Lattice constant c: theory against experiment

UAu2Si2 (I4/mmm). Calculations give 10.38 Å with PBEsol. In the lab it is 10.25 Å (ThCr2Si2 type, annealed at 500 C, X-ray powder diffraction), 10.29 Å (ThCr2Si2 type) and 10.28 Å (8 K, X-ray powder diffraction).

pirquitasite (Ag2ZnSnS4) (I-4). Calculations give 10.94 Å with HSE06, 10.86 Å with r2SCAN and 10.91 Å with PBEsol. Experiment gives 10.782 Å (tetragonal), 10.779 Å (295 K, joint neutron and X-ray powder Rietveld refinement) and 10.829 Å (pirquitasite, X-ray diffraction).

NdCuO2 (R-3m). Calculations give 17.07 Å with PBE. Experiment gives 17.1 Å (diffraction).

CuP2BiSe6 (P-31c). Calculations give 12.93 Å with PBE+D3(BJ). Experiment gives 13.263 Å (293 K, diffraction).

BaSn2 (P-3m1). Calculations give 5.42 Å with PBEsol and 5.62 Å with r2SCAN. In the lab it is 5.546 Å (293 K, diffraction).

Ba3SrTa2O9 (P63/mmc). Calculations give 15.9 Å with r2SCAN. Measurements give 15.32 Å (diffraction).

Au5Sn (R3). Calculations give 14.38 Å with r2SCAN. In the lab it is 14.333 Å (trigonal, literature experimental structure).

Mn5Si3-type Y5Si3. Calculations give 6.243 Å with revPBE+D3, 6.428 Å with revPBE, 6.399 Å with r2SCAN, 6.287 Å with PBEsol and 6.377 Å with PBE. Experiment gives 6.303 Å, 6.344 Å, 6.352 Å (Mn5Si3 type) and 6.342 Å (polycrystal, powder X-ray diffraction).